Calculated properties

| Compound | Symmetry | Case | Functional | Remark | ΔH$_{f}$ [eV/atom] | expt. |
|---|---|---|---|---|---|---|
| ScTaSiGe | Pmc2$_{1}$ | - | SevenNet-l3i5 (machine-learned potential) | - | -0.54 | - |
| FeSb$_{2}$F$_{12}$ | I$\bar{4}$2d | - | PBE+U | - | -2.64 | - |
| ordered SnS$_{1.5}$Se$_{0.5}$ | P2/m | - | PBE+D3(BJ) | - | -0.50 | - |
| sodium zinc arsenide NaZnAs | P4/nmm | - | PBEsol | - | -0.40 | - |
| strontium hafnium iron oxide Sr$_{2}$HfFeO$_{6}$ | Fm$\bar{3}$m | FM spin arrangement | revPBE | - | -2.44 | - |
| cesium thallium nickel fluoride Cs$_{2}$TlNiF$_{6}$ | Fm$\bar{3}$m | - | LDA | - | -2.36 | - |
| NbSc<sub>2</sub>NaO<sub>6</sub> | P4mm, No. 99 | - | PBE | - | -2.80 | - |
| Zr$_{3}$Ti$_{3}$C$_{2}$N$_{4}$ | Cm | - | r²SCAN+rVV10 | doubtful: it includes the strain energy of another functional's geometry | -1.70 | - |
| BiSb$_{3}$Si$_{4}$O$_{14}$ | R$\bar{3}$m | - | PW91 | doubtful: it includes the strain energy of another functional's geometry | -1.77 | - |
| cubic gallium phosphide | - | - | SCAN | doubtful: it includes the strain energy of another functional's geometry | -0.45 | formation enthalpy -102.5 kJ/mol (zincblende, 300 K) |
| ScCu2InO4 | P-3m1 | - | SevenNet-l3i5+D3(BJ) (machine-learned potential) | - | -1.76 | - |
| palladium nickel antimonide Pd$_{3}$NiSb$_{12}$ | R$\bar{3}$ | - | PBE | - | -0.23 | - |
| magnesium cadmium tin oxide MgCdSn$_{2}$O$_{4}$ | Pm | - | LDA | - | -1.68 | - |
| ruthenium platinum vanadium silicide Ru$_{3}$PtVSi$_{5}$ | P4mm | - | r2SCAN | - | -0.45 | - |
| β-manganese selenide | - | - | AM05 | not the ground state | -0.10 | MnSe (Fm-3m): formation enthalpy -160 kJ/mol (powder, vapour decomposition) |
| CrB-type ZrAl | - | - | r2SCAN | - | -0.53 | formation enthalpy -85 kJ/mol |